| crystal | symmetry | experimental value | functional | remark | result |
|---|---|---|---|---|---|
| trigonal sodium strontium samarium chloride (NaSrSmCl6) | P-31c, trigonal | - | r2SCAN+rVV10 | - | electron effective mass mn* (density of states) 4.3 mₑ; effective conduction band density of states (300 K) 2.3e+20 cm⁻³; gap to the next-higher conduction band 0.00 eV; hole effective mass 4.0 mₑ; mh* (DOS) 5.6 mₑ; NV (300 K) 3.4e+20 cm⁻³ |
| triclinic Co(C2H8N2)(C2O4) | P-1, triclinic | - | r2SCAN+rVV10 | - | ΔEf -0.62 eV per atom |
| tetragonal Sm-Cu-In compound Sm2Cu2In | P4/mbm, tetragonal | - | r2SCAN | - | density of electronic states at εF 0.71 per eV per atom |
| Bi3GaO6 | Cmc21 | - | GW (G0W0@r2SCAN) | - | theoretical minimum direct energy gap 4.10 eV; Z factor at the valence band edge 0.76; spectral weight of the quasiparticle peak at the CBM 0.82; theoretical band-gap energy (incl. SOC) 3.29 eV; theoretical smallest direct gap including spin–orbit coupling (SOC) 3.45 eV |
| orthorhombic Sr-Ir-Ga-Al compound SrIrGa3Al | Pmma, orthorhombic | - | r2SCAN | - | volume 19.5 Å3/atom |
| FeB-type MnB | - | - | r2SCAN | - | 3d orbital population per Mn atom (occupied states) 5.8; occupied Mn 3d band centre relative to EF -2.52 eV; 2p orbital population per B atom (occupied states) 2.7; occupied B 2p band centre relative to EF -5.15 eV |
| BiZrS2 | R-3m | - | r2SCAN | - | mean Bader charge on bismuth atoms 0.40 e; mean Bader charge on zirconium atoms 1.99 e; mean Bader charge on sulfur atoms -1.20 e |
| Ba4SnSb | I41/amd | - | r2SCAN | - | main component Vzz of the EFG tensor at Ba -1.72 ×10²¹ V/m²; asymmetry parameter of the electric field gradient at Ba 0.71; unsigned quadrupole coupling constant (QCC) of Ba 9.83 MHz; highest NQR transition frequency for Ba 5.31 MHz; main component Vzz of the EFG tensor at Sn 0.27 ×10²¹ V/m²; asymmetry parameter of the electric field gradient at Sn 0.00 |
| hexagonal hafnium silicide (Hf5Si4) | P63/mcm, hexagonal | - | r2SCAN | - | density of electronic states at εF 0.36 per eV per atom |
| LiVSi2O6 clinopyroxene | C2/c, monoclinic | Néel temperature 24 K (by nuclear magnetic resonance, on a powder) | r2SCAN+U | - | AFM ordering temperature (TN) 20 K; mean-field critical temperature 78 K; θCW -73 K; bandwidth of spin-wave excitations 21 meV; maximum magnon propagation speed 7.8 km/s; minimum spin-wave velocity 2.5 km/s |
| trigonal Sr-In-Sn compound SrIn2Sn2 | P-3m1, trigonal | - | r2SCAN | - | ε2^inter(0.5 eV) 16; ε2^inter(0.75 eV) 8.0; ε2^inter(1 eV) 7.3; ε2^inter(1.25 eV) 11; ε2^inter(1.5 eV) 19; ε2^inter(2 eV) 24 |
| CH5NaO6P2 | P21/c | - | r2SCAN+rVV10 | - | shear modulus 19.0 GPa; Young's modulus 46.5 GPa; Poisson's ratio (μ) 0.23; density ρ 2.19 g/cm3; bulk modulus 26.7 GPa; universal anisotropy 0.91 |
| C3H14N2O11S2U | P2/c | - | r2SCAN+rVV10 | - | 5f orbital population per U atom (occupied states) 2.6; centroid of the occupied U 5f PDOS (E_VBM = 0) -1.64 eV; 2p orbital population per C atom (occupied states) 3.0; centroid of the occupied C 2p PDOS (E_VBM = 0) -4.33 eV; 2p orbital population per O atom (occupied states) 4.8; centroid of the occupied O 2p PDOS (E_VBM = 0) -2.64 eV |
| monoclinic BiSc6Se2S3 | C2/m, monoclinic | - | r2SCAN | - | mean Bader charge on bismuth atoms -1.46 e; mean Bader charge on scandium atoms 1.59 e; mean Bader charge on selenium atoms -1.45 e; mean Bader charge on sulfur atoms -1.73 e |
| BaCaLa2Se4 | P2/m | - | r2SCAN+rVV10 | - | incompressibility 59 GPa |
| tetragonal copper gallium aluminum telluride (Cu2GaAlTe4) | I-42m, tetragonal | - | r2SCAN+rVV10 | - | incompressibility 59 GPa |
| trigonal KScGeCl6 | P-31c, trigonal | - | r2SCAN+rVV10 | - | ΔEf -1.95 eV per atom |
| rhombohedral Ca-Ag-Al compound Ca2Ag12Al5 | R-3m, rhombohedral | - | r2SCAN | - | ΔEf -0.17 eV per atom |
| rhombohedral Cs2Pt(IO3)6 | R-3, rhombohedral | - | r2SCAN | - | ΔEf -0.59 eV per atom |
| TaW3Mo8 | Cmmm | - | r2SCAN | - | ΔEf -0.04 eV per atom |
| tetragonal Ba-Au-Al compound BaAu3Al4 | P4/mmm, tetragonal | - | r2SCAN | - | ε2^inter(3 eV) 13; ε2^inter(5 eV) 5.3 |
| tetragonal SrRhGeSi2 | I4mm, tetragonal | - | r2SCAN | metallic, and in good metals electrons carry most of the heat | κe (Wiedemann–Franz, 300 K) 20 W/m-K; B/G 2.26; compressional wave velocity 5.27 km/s; transverse speed of sound 2.78 km/s; mean sound velocity vm 3.11 km/s; Debye temperature TD 348 K; theoretical minimum κL 0.85 W/m-K |
| orthorhombic Sc-Ru-Rh-Al compound ScRuRhAl | Pmmm, orthorhombic | - | r2SCAN | - | closest Ru–Al contact distance 2.67 Å; closest Sc–Rh contact distance 2.67 Å |
| tetragonal calcium platinum arsenide (CaPt3As) | I4mm, tetragonal | - | r2SCAN | - | unscreened plasma energy of the conduction electrons 3.76 eV; lowest principal unscreened plasma frequency 3.50 eV; lowest plasmon excitation energy 13.89 eV; localised surface plasmon Q factor (−ε1/ε2) for 633 nm light 0.06; total solar absorptance of an opaque surface 43 %; visible light transmittance of a 10 nm film 26 % |
| tetragonal Ag-Au-Zn compound AgAu7Zn2 | I4/mmm, tetragonal | - | r2SCAN | - | plasma energy ħω_p 7.28 eV; rms Fermi velocity ⟨v_F²⟩^(1/2) 12.1 ×10⁵ m/s; ρ0 × λ 12.0 ×10⁻¹⁶ Ω m²; smallest intraband plasma frequency 6.92 eV; maximum plasma frequency 7.45 eV; best-axis ρλ 11.9 ×10⁻¹⁶ Ω m² |
| tetragonal Sr-Sn-Bi compound SrSnBi2 | P4/mmm, tetragonal | - | r2SCAN+rVV10 | - | average volume of strontium atoms by Bader partitioning 19.4 Å³; average volume of tin atoms by Bader partitioning 31.6 Å³; average volume of bismuth atoms by Bader partitioning 35.6 Å³ |
| hexagonal Sc6Sb2P | P-62m, hexagonal | - | r2SCAN | - | plasma energy ħω_p 1.83 eV; rms Fermi velocity ⟨v_F²⟩^(1/2) 2.00 ×10⁵ m/s; ρ0 × λ 32.5 ×10⁻¹⁶ Ω m²; smallest intraband plasma frequency 1.39 eV; maximum plasma frequency 2.49 eV; best-axis ρλ 17.7 ×10⁻¹⁶ Ω m² |
| orthorhombic barium indium gallium oxide (Ba2InGaO5) | Imma, orthorhombic | - | r2SCAN | - | electron effective mass mn* (density of states) 0.29 mₑ; effective conduction band density of states (300 K) 3.9e+18 cm⁻³; gap to the next-higher conduction band 1.81 eV; hole effective mass 0.74 mₑ; mh* (DOS) 1.9 mₑ; NV (300 K) 6.8e+19 cm⁻³ |
| hexagonal hafnium nickel antimonide (Hf6NiSb2) | P-62m, hexagonal | - | r2SCAN | - | unsigned quadrupole coupling constant (QCC) of Sb 15.7 MHz; highest NQR transition frequency for Sb 4.72 MHz |
| tetragonal Li2TiTaIr2Ga2 | P-4m2, tetragonal | - | r2SCAN | - | closest Li–Ga contact distance 2.61 Å; closest Li–Ti contact distance 2.61 Å; closest Ir–Ga contact distance 2.63 Å; closest Ta–Ir contact distance 2.63 Å |
| CuAu2Sn4 | C2/m | - | r2SCAN | - | density of electronic states at εF 0.37 per eV per atom |
| triclinic Ag2CuAsO4 | P1, triclinic | - | r2SCAN | - | shear modulus 20.6 GPa; Young's modulus 56.7 GPa; Poisson's ratio (μ) 0.38; density ρ 6.44 g/cm3; bulk modulus 71.7 GPa; universal anisotropy 1.7 |